Computed values

Within PET-OMat-S+D3(BJ) (machine-learned potential), In2SeS (R3m) is found to have a volume per atom of 27.8 Å^3/atom. AuAg2Sn3 (Cmmm, #65) was studied in PET-OMat-S (machine-learned potential), where its volume per atom equals 22.5 Å^3/atom. Within DFT-LDA, β-gallium(II) sulfide ((0001) plane strained biaxially by -0.75%) is found to have a volume per atom of 20.4 Å^3/atom. As measured, unstrained GaS (P63/mmc) has a volume of 21.57 Å³/atom (diffraction). Within DFT (PBE), wurtzite aluminum nitride ((0001) plane strained biaxially by -0.75%) is found to have a volume per atom of 10.5 Å^3/atom. When unstrained AlN (P63mc) is measured, the volume is 10.43 Å³/atom (diffraction). Co4Ni3Cu (Pmmm, #47) (uniaxial strain ∥ [010]: +1.5%) was studied in DFT-LDA, where its volume per atom equals 10.2 Å^3/atom. spinel cobalt orthosilicate was studied in DFT (PBEsol), where its volume per atom equals 9.4 Å^3/atom. Measurements on Co2SiO4 (Pnma) find a volume of 10.51 Å³/atom (55 K, diffraction). TiWCN (R3m, #160) was studied in DFT (PBE), where its volume per atom equals 10.2 Å^3/atom. In3AlN4 (Pm) (-1% uniaxial strain along [100]) was studied in r2SCAN meta-GGA, where its volume per atom equals 14.1 Å^3/atom. fcc Fe (Fm-3m) was studied in EAM (force field) (remark: not the ground state), where its volume per atom equals 12.2 Å^3/atom. Measurements on Fe (Fm-3m) find a volume of 11.58 Å³/atom (diffraction). L10 NiPt (P4/mmm, #123) was studied in r2SCAN meta-GGA, where its volume per atom equals 13.0 Å^3/atom. Within GFN1-xTB (tight binding), MgZnGa4O8 (F-43m, #216) ((110) plane strained biaxially by +2.4%) is found to have a volume per atom of 11.7 Å^3/atom. InGaAlAs3 (P3m1, #156) was studied in GFN1-xTB (tight binding), where its volume per atom equals 23.8 Å^3/atom. Within DFT (PBE), Ga3PAs2 (Imm2, #44) is found to have a volume per atom of 22.7 Å^3/atom. GeSi9 (R3m, #160) was studied in GFN1-xTB (tight binding), where its volume per atom equals 22.2 Å^3/atom. wurtzite magnesium telluride was studied in DFT (PBEsol) (remark: doubtful), where its volume per atom equals 33.4 Å^3/atom. Experimentally, it has a volume of 32.42 Å³/atom (diffraction). Within DFT (PBEsol), Mg3CdZn2O6 (Cm, #8) (uniaxial strain ∥ [010]: -3%) is found to have a volume per atom of 12.4 Å^3/atom. Pt3Cu (Pmmm, #47) (under 10 GPa pressure) was studied in MEAM (force field), where its volume per atom equals 13.9 Å^3/atom. Si5GeN8 (Pm, #6) ((001) plane strained biaxially by -3%) was studied in GFN1-xTB (tight binding), where its volume per atom equals 11.2 Å^3/atom. Within DFT (PBE), PbSnO3 (lead metastannate) (Amm2, #38) is found to have a volume per atom of 14.4 Å^3/atom. In the lab, PbSnO3 (Fd-3m) shows a volume of 15.39 Å³/atom (diffraction). Within SevenNet-l3i5 (machine-learned potential), MnFe2Pt4Ni5 (Pmmm, #47) is found to have a volume per atom of 13.0 Å^3/atom. Within DFT (PBEsol), KScZr2O6 (Pmm2) (at 3 GPa) is found to have a volume per atom of 13.7 Å^3/atom. InGa3O6 (Cm) was studied in DFT-LDA, where its volume per atom equals 10.8 Å^3/atom. HfZrN2 (Pmmn, #59) ((001) plane strained biaxially by +1%) was studied in DFT (PBEsol), where its volume per atom equals 11.8 Å^3/atom. Ga5PAs4 (R3m) (+0.5% biaxial strain in the (0001) plane) was studied in PET-OMat-S (machine-learned potential), where its volume per atom equals 23.4 Å^3/atom. Within PET-OMat-S (machine-learned potential), WReO6 (P4/mmm, #123) is found to have a volume per atom of 14.0 Å^3/atom. Sr2ZrPbO6 (I4/m) was studied in DFT (PBEsol), where its volume per atom equals 14.1 Å^3/atom. Within PET-OMAD-S (machine-learned potential), wurtzite mercury sulfide is found to have a volume per atom of 25.3 Å^3/atom. When HgS (F-43m) is measured, the volume is 25.05 Å³/atom (diffraction). Within DFT (PBEsol), Li6PBi (P-6m2) is found to have a volume per atom of 17.8 Å^3/atom. Within SevenNet-0 (machine-learned potential), WMoO6 (P4/mmm, #123) is found to have a volume per atom of 14.3 Å^3/atom. Ir11Ni (P-6m2) was studied in SevenNet-l3i5 (machine-learned potential), where its volume per atom equals 14.4 Å^3/atom. CsAuBr2Cl (Cm) (+2% biaxial strain in the (100) plane) was studied in PET-OMat-S+D3(BJ) (machine-learned potential), where its volume per atom equals 33.7 Å^3/atom. Ge3N4 (germanium nitride) (I-43d, #220) was studied in SevenNet-0+D3(BJ) (machine-learned potential), where its volume per atom equals 11.3 Å^3/atom.